According to DFT (PBEsol), a neutral Cu-on-Al antisite (next to 2 Al, 4 Cu and 6 Ta) in Ta3WCu4Al4 (Cm) (36-atom cell, from the pure elements) has a formation energy E_f of 0.95 eV.

At the r2SCAN meta-GGA level, a neutral Al interstitial in Fe2CoAl4 (I4/mmm) (28-atom cell) shows a maximum host-atom displacement of 0.238 Å.

At the HSE06 hybrid DFT level, a neutral missing yttrium atom (6-fold site) in monoclinic Y₄Ir₄Ga (C2/m) (supercell size: 27 atoms, reference: pure elements) (remark: doubtful: it includes the strain energy of another functional's geometry) shows a formation energy E_f of 4.17 eV.

At the DFT (PBEsol) level, a (101̄1) slab of alpha-quartz germanium dioxide (P3₁21) (13.8 Å thick film) shows a CBM depth below vacuum of 7.09 eV.

At the PBEsol+DMFT level, substitutional chromium on the vanadium site in cubic Cs₂KVCl₆ (Fm3̄m) (1 of 4 replaced) shows a largest paramagnetic-state d-shell local moment at long times of 3.016 Bohr magnetons and a largest unscreened (instantaneous) d-shell local moment of 3.167 Bohr magnetons.

According to HSE12s, tetragonal LaNiN (P4₂/mmc) has a N(E) within ~0.4 eV of E_F of 0.107 states/eV per atom.

According to SG4, a (110) slab of monoclinic Y₃Sc₇ (C2/m) (9.0 Å thick film) has a N(E) within ~0.2 eV of E_F of 2.254 states/eV per atom.

According to r2SCAN meta-GGA, a (100) slab of orthorhombic Sc₂ZrO (Cmmm) (4.8 Å thick film) has a specific surface energy of 1.29 J/m2.

According to PBEsol+SOC, substitutional rhodium on the tin site in cubic barium stannate (Pm3̄m) (1 of 8 replaced) (remark: doubtful) has a total magnetization of the cell of 0.389 Bohr magnetons, a largest local spin magnetic moment μ_spin of 0.228 Bohr magnetons and a largest absolute orbital contribution to an atom's magnetic moment of 0.361 Bohr magnetons.

At the HSE06 hybrid DFT level, cubic LaPd₄Hg (F4̄3m) shows a N(E) within ~0.4 eV of E_F of 0.285 states/eV per atom.

According to r2SCAN meta-GGA, a neutral yttrium-on-calcium antisite defect (next to 10 Ca and 2 Y) in tetragonal Ca₈Y (I4/mmm) (supercell of 27 atoms) has an average outward relaxation of the first-neighbor shell around the defect of -0.041 Å and a maximum host-atom displacement of 0.081 Å.

According to r2SCAN+SOC, a neutral La vacancy (next to 1 Cu, 3 La and 12 Pd) in La3Pd8Cu (Cm) (36-atom cell) has a N(E) within ~0.4 eV of E_F of 0.439 states/eV per atom.

According to r2SCAN+rVV10, LaRuCo2 (R3m) has a magnetization M of 0.84 μB/atom.

According to HSE06 hybrid DFT, a neutral phosphorus-on-iron antisite defect in tetragonal SrFe₂P₄ (I4/mmm) (supercell size: 28 atoms, reference: pure elements) (remark: doubtful: it includes the strain energy of another functional's geometry) has a formation energy E_f of 1.64 eV.

At the r2SCAN meta-GGA level, Bi substituting for Mn in MnAl12 (Im-3) (1 in 4) shows a lattice parameter a of 7.530 Å, a mean distance between the dopant and its 12 nearest neighbours of 2.976 Å and a per-atom volume change ΔV/V_0 of 4.730 %.

According to HSEsol, substitutional zinc on the copper site in monoclinic Cu₂CrGaO₄ (C2/m) (1 of 8 replaced) has a calculated width of the largest electronic gap close to E_F of 1.693 eV, a calculated HOMO-LUMO energy gap ΔE_HL of 0.781 eV, a total magnetization of the cell of 1 Bohr magnetons and a largest local spin magnetic moment μ_spin of 2.592 Bohr magnetons. When CuGa0.5Cr0.5O2 (alloy, rhombohedral delafossite, R-3m) is measured, the optical gap is 3.2 eV (film, 10 K, UV-Vis transmittance).